Compound	Symmetry	Case	Theory	Remark	Result	experiment
CSiO₄	P3̄m1	-	PBE	-	enthalpy of formation -1.31 eV atom⁻¹	-
HfZr2TiN2	Amm2	-	optB88-vdW	-	DOS near E_F (about ±0.2 eV) 0.514 states/eV per atom	-
HfZr₃O₈	P2	-	PBE	-	enthalpy of formation -3.46 eV atom⁻¹	-
CsCl-type TiRu	-	-	PBEsol	-	mass per unit volume 8.766 g/cm³; average nearest-neighbor distance ⟨d_NN⟩ 2.636 Å; unit-cell parameter a 3.044 Å; mean distance d_avg of the 8 nearest atoms from the Ti site 2.636 Å	a = 3.06 Å (CsCl type)
InGaS₃	R3c	-	PBE	-	elastic stiffness coefficient c44 9.29 GPa	-
wurtzite InAs	P63mc	+1.5% biaxial strain in the (0001) plane	LDA	-	lowest zone-center optical phonon frequency (negative if imaginary) 36.04 cm-1	-
Sr₂TiRuO₆	I4/m	-	PBE	-	volume 12.3 A^3/atom	-
ZrN	P6₃/mmc	started as P63/mmc	PET-OMat-S (machine-learned potential)	-	volume 12.1 A^3/atom	ZrN (Fm-3m): volume = 11.99 Å³/atom (diffraction)
HfSiC₂	P6₃mc	-0.8% biaxial strain in the (0001) plane	PBE	doubtful	harmonic mean of the directional hole effective masses 1.095 mₑ	-
SrSi6N8	Imm2	-4.5% uniaxial strain along [001]	PBEsol	-	volume 11.4 A^3/atom	unstrained SrSi6N8 (Imm2): volume = 11.64 Å³/atom (diffraction)
Dy₃Co₆In₂	Im3̄m	-	PBE	-	unit-cell parameter a 9.145 Å	-
MoSb	Pm3̄m	-	revPBE	-	K_0 153 GPa	-
YAlO₃	R3̄c	-	r2SCAN	without LO-TO splitting	highest optical phonon frequency at Γ 780 cm-1	-
GaB₂N₃	C2/m	-	LDA	-	volume 10.3 A^3/atom	-
Al₃Ir	P6₃/mmc	-	LDA	-	volume 14.1 A^3/atom	-
CdCuGeSiO₆	R3	-	PBEsol	-	volume 10.1 A^3/atom	-
HgZnSe2	P3m1	-1% biaxial strain in the (0001) plane	PBE	-	elastic strain energy 1.718 meV/atom; average in-plane normal stress (+ tensile, − compressive) -0.853 GPa	-
Li₄TiO₄	Cmcm	+4.5% shear strain between [001] and [010]	LDA	doubtful	electron band mass 3.69 mₑ	-
NaAgSn	P6₃/mmc	-	SevenNet-0 (machine-learned potential)	-	volume 22.4 A^3/atom	-
MnFePtNi₅	P4/mmm	-	BLYP	doubtful: it includes the strain energy of another functional's geometry	enthalpy of formation -0.11 eV atom⁻¹	-
Co₂PtAl	Pmmm	-	PET-OMat-S (machine-learned potential)	-	lowest zone-center optical phonon frequency (negative if imaginary) 119.6 cm-1	-
InNbO₄	P2₁/c	-	SevenNet-0 (machine-learned potential)	-	enthalpy of formation -2.08 eV atom⁻¹	-
CdTe₂	Pa3̄	-	HSE06@PBE	-	computed energy gap 0.96 eV	CdTe2 (Pa-3): band gap = 1.08 eV (film, indirect gap)
Fe₂RhNi	P4/mmm	-	WC	-	net magnetization 1.88 Bohr magnetons per atom	-